Q: What does DFT (PBEsol) give for CdNiO2 (space group R-3m, no. 166) (remark: doubtful)?
A: The density of states within about 0.2 eV of the Fermi level is 0.085 states/eV per atom and the spin polarisation near the Fermi level is 39.42 %.

Task: estimate the DFT (PBE) result for Pt3Cd3Sn2 (space group Pmm2, no. 25).
Answer: volume 21.4 Å³/atom

Task: estimate the PET-OMAD-S (machine-learned potential) result for CdSnSbBi (space group R3m) (remark: without LO-TO splitting).
Answer: top optical phonon 175 cm-1

Q: What does DFT (LDA) give for Ga2Al3PSb4 (space group R3m) (+2% biaxial strain in the (0001) plane, other dimensions held)?
A: The energy relative to the unstrained cell is 9.392 meV/atom and the mean in-plane stress, positive in tension is 2.675 GPa.

Q: What does AM05 give for NbW3S4Se4 (space group Pm, no. 6)?
A: The calculated band gap is 0.00 eV.

Q: What does DFT (PBEsol) give for Tl2SnCl6 (space group Fm-3m, no. 225) ((001) in-plane biaxial strain of -3.6%)?
A: The volume is 25.8 Å³/atom.
When unstrained Tl2SnCl6 (Fm-3m) is measured, the volume is 27.53 Å³/atom (diffraction).

Task: estimate the DFT (r2SCAN) result for CsCl-type RuAl ((001) in-plane biaxial strain of -2.4%).
Answer: density of states within about 0.2 eV of the Fermi level 0.717 states/eV per atom, mean Fermi velocity 5.965 10⁵ m/s, energy relative to the unstrained cell 18.62 meV/atom and mean in-plane stress, positive in tension -9.267 GPa

Task: estimate the optB86b-vdW result for TiSi (space group Cmmm) (+1% biaxial strain in the (010) plane) (remark: without LO-TO splitting).
Answer: top optical phonon 349 cm-1

Task: estimate the MACE-MPA-0 (machine-learned potential) result for Sr3CdIrO6 (space group R-3c, no. 167) ((0001) in-plane biaxial strain of -0.8%).
Answer: volume 14.7 Å³/atom

Q: What does DFT (PBEsol) give for YAgOTe (space group P3m1, no. 156)?
A: The energy of formation is -1.39 eV/atom.

Task: estimate the rev-vdW-DF2 result for ordered W0.25Mo0.75Se2 (space group Pmm2, no. 25).
Answer: energy of formation -0.65 eV/atom

Q: What does DFT (r2SCAN) give for ordered Hf0.5Zr0.5N (space group P3m1, no. 156) (remark: doubtful: it includes the strain energy of another functional's geometry)?
A: The energy relative to the P-6m2 order with 25% unlike pairs is -0.099 meV/atom.